Simulation summary

Mo2BC [Amm2] / r2SCAN meta-GGA / heat of formation: 0.08 eV per atom
Sc2SbTe [R-3m] / DFT (PBEsol) / c13: 53.31 GPa / c33: 100.4 GPa / c44: 57.50 GPa / isotropically averaged Drude plasma energy: 4.248 eV / ħω_p,ab: 4.334 eV / ωp ∥ c: 4.071 eV
NbMo5Ir2 [P-4m2] / MACE-MPA-0 (machine-learned potential) / lowest zone-center optical phonon frequency (negative if imaginary): 57.23 1/cm
AgSc3As2Se2 [P-4m2] / SevenNet-l3i5 (machine-learned potential) / lowest zone-center optical phonon frequency (negative if imaginary): 25.51 1/cm
Au4Ag2ZnCd [I4/mmm], +3% uniaxial strain along [110] / r2SCAN meta-GGA / V/N: 17.4 Å³ per atom
MgTlInCl4 [Cm] / HSE06 hybrid DFT / computed electronic band gap: 3.53 eV
WPtCd [P4/nmm], -3% biaxial strain in the (001) plane / HSE06 hybrid DFT / V/N: 16.2 Å³ per atom
Sc3S2 [R-3m], -1.2% uniaxial strain along [0001] / r2SCAN meta-GGA / near-Fermi-level density of states (DOS, window half-width ≈ 0.2 eV): 0.851 states/eV per atom / isotropically averaged Drude plasma energy: 2.266 eV / ħω_p,ab: 2.119 eV / ωp ∥ c: 2.533 eV / product of resistivity and electron mean free path, averaged over directions: 23.35 10⁻¹⁶ Ω m² / ρλ figure of merit for basal-plane transport: 24.92 10⁻¹⁶ Ω m²
Au2ZnSiS2Se2 [C2] / MACE-MPA-0 (machine-learned potential) (remark: without LO-TO splitting) / maximum zone-center phonon frequency (no LO-TO splitting): 398 1/cm
AgMn2GaSe4 [I-42m] / DFT (PBEsol) (remark: not the ground state) / GH: 14.72 GPa / polycrystalline Young's modulus (Hill): 40.77 GPa / c11: 72.81 GPa / c12: 55.86 GPa / c13: 51.56 GPa / c33: 67.78 GPa
Sc4PSb3 [Cmmm] / DFT-LDA / V/N: 22.1 Å³ per atom
CaCuAl [P-62m] / DFT (PBEsol) / lowest zone-center optical phonon frequency (negative if imaginary): 96.49 1/cm / phonon-limited in-plane resistivity ρab at 300 K: 14.79 uOhm cm / 300 K lattice-scattering resistivity along c: 16.35 uOhm cm / λep: 0.304 / electron mean free path at 300 K: 9.815 nm
Co2FePb [Fm-3m] / SevenNet-0 (machine-learned potential) / longitudinal wave speed cL in a polycrystal: 4.140 km/s / speed of sound (shear waves, polycrystal): 1.427 km/s / Debye temperature derived from elastic moduli: 200.3 K
BaPbO3 [R-3] / DFT-LDA (remark: doubtful: it includes the strain energy of another functional's geometry) / heat of formation: -1.97 eV per atom
TaIrCoAl [R3m], -3% biaxial strain in the (110) plane / r2SCAN meta-GGA / unit-cell edge length a: 4.258 Å / cell parameter along the c axis: 10.66 Å / density ρ: 13.82 g/cc / mean NN distance: 2.562 Å / shortest Ir–neighbor distance in the first coordination shell: 2.570 Å / longest Ir bond length in the first coordination shell: 2.668 Å
InGeAlTe3 [P3m1] / DFT-LDA / near-Fermi-level density of states (DOS, window half-width ≈ 0.2 eV): 0.237 states/eV per atom
TlCu3S2 [C2/m] / r2SCAN meta-GGA (remark: without LO-TO splitting) / maximum zone-center phonon frequency (no LO-TO splitting): 328 1/cm
Ca3AsBrCl2 [P4/mmm] / HSE06 hybrid DFT / heat of formation: -2.09 eV per atom
LaPt4Zn [F-43m] / PET-OMAD-S (machine-learned potential) (remark: without LO-TO splitting) / maximum zone-center phonon frequency (no LO-TO splitting): 232 1/cm
TaTi2InB [P4/mmm] / PET-OMat-S (machine-learned potential) / GH: 72.40 GPa / polycrystalline Young's modulus (Hill): 185.8 GPa / c11: 254.3 GPa / c12: 77.87 GPa / c13: 78.43 GPa / c33: 311.4 GPa
KCuH2 [C2/m], +1% uniaxial strain along [001] / r2SCAN meta-GGA / V/N: 15.8 Å³ per atom
Ba2SeH2 [I4/mmm] / WC / reciprocal of the direction-averaged inverse hole effective mass: 1.539 mₑ / GH: 18.74 GPa / polycrystalline Young's modulus (Hill): 48.33 GPa / c11: 80.55 GPa / c12: 15.25 GPa
hexagonal GaP / sX-LDA / computed electronic band gap: 1.80 eV; vs experimental value: GaP (P63mc): band gap = 2.19 eV (nanostructure, film, 10 K, photoluminescence excitation)
Ga4Al2N4SbP [Cm] / r2SCAN meta-GGA / V/N: 14.6 Å³ per atom